DFT results

Formula; Space group; System; Theory; Remark; Heat of formation [eV/atom]; expt.
Ca₂Cu; Pnma, orthorhombic; -; PET-OMat-S (machine-learned potential); -; -0.12; -
Ni2AuAg; C2/m; -; DFT-r2SCAN; doubtful: it includes the strain energy of another functional's geometry; 0.26; -
Ca₂PbTiO₆; I4/m, tetragonal; -; MACE-MPA-0 (machine-learned potential); -; -2.52; -
InAl₂PAs₂; I4̄m2, tetragonal; -; PET-MAD-S 1.6 (machine-learned potential); -; -0.55; -
Cd4SeS2Te; Pm; -; WC; -; -0.53; -
VHfS4; P2/m; sheet, 1 layer; PBE+D3(BJ); -; -1.16; -
GaAlO₃; Cm, monoclinic; -; DFT-PBE; doubtful: it includes the strain energy of another functional's geometry; -2.33; -
MoFe₂B₄; Immm, orthorhombic; -; DFT-r2SCAN; doubtful: it includes the strain energy of another functional's geometry; -0.28; -
Si2C; C2221; -; DFT-r2SCAN; -; 0.39; -
chalcopyrite copper indium diselenide; I4̄2d, tetragonal; -; PBE+D3(BJ); doubtful: it includes the strain energy of another functional's geometry; -0.33; formation enthalpy = -200 kJ/mol
CoNiCu2; Cm; -; BLYP; doubtful: it includes the strain energy of another functional's geometry; 0.10; -
B₄Sb₃As; P4̄3m, cubic; -; AM05; -; 0.31; -
NaCl-type tin arsenide; -; -; DFT-PBE; doubtful: it includes the strain energy of another functional's geometry; -0.05; -
TiTaGe₂Si₂; C2, monoclinic; -; DFT (LDA); doubtful: it includes the strain energy of another functional's geometry; -0.49; -
copper germanium selenide; Cc, monoclinic; -; DFT-PBEsol; -; -0.23; formation enthalpy = -170 kJ/mol (at 298 K, by electromotive force measurements)
InGaSe2; R3m; sheet, 1 layer; PET-OMAD-S+D3(BJ) (machine-learned potential); -; -0.35; -
HfZrNiP; P2₁/m, monoclinic; -; PET-OMat-S (machine-learned potential); -; -0.99; -
NaBiZrTiO₆; Cm, monoclinic; -; DFT-PBEsol; doubtful: it includes the strain energy of another functional's geometry; -2.51; -
In3GaO6; R3; -; MACE-MPA-0+D3(BJ) (machine-learned potential); -; -1.85; -
ScGaO3; R-3; -; optB88-vdW; doubtful: it includes the strain energy of another functional's geometry; -2.90; -
ordered Si₁.₅Ge₁.₅N₄; C2, monoclinic; -; DFT-PBE; doubtful: it includes the strain energy of another functional's geometry; -0.41; -
Mg6P3Br2Cl; R32; -; DFT-PBE; -; -0.77; -
NiCu₆; C2/m, monoclinic; -; SevenNet-l3i5 (machine-learned potential); -; 0.00; -
InGa2Al2Sb5; R3m; -; DFT-PBEsol; -; -0.09; -